| Crystal | Space group | System | Method | Remark | Result | experiment |
|---|---|---|---|---|---|---|
| AuB3O6 | C2, #5 | - | GGA-PBE | without LO-TO splitting | ω_max(Γ) 1470 cm^-1 | - |
| Ti3MoS8 | P-6m2, #187 | +1.6% uniaxial deformation along [11-20] | PBE+D3(BJ) | - | E(ε) − E(0) 1.975 meV atom⁻¹; uniaxial stress σ (positive in tension) 2.298 GPa | - |
| Li2FeO2 | P-3m1, #164 | - | GGA-PBEsol | - | DOS near EF (about ±0.2 eV) 0.346 states/eV per atom; spin polarization near the Fermi level -100 %; maximum site-projected spin moment 3.532 μ_B | - |
| CdZnSSe | R3m, #160 | (0001) in-plane biaxial strain of -1% | HSE06@PBE | - | calculated Eg 1.49 eV | Cd0.5Zn0.5S0.5Se0.5 (wurtzite, P63mc): band gap 2.45 eV (film, 300 K, optical transmission) |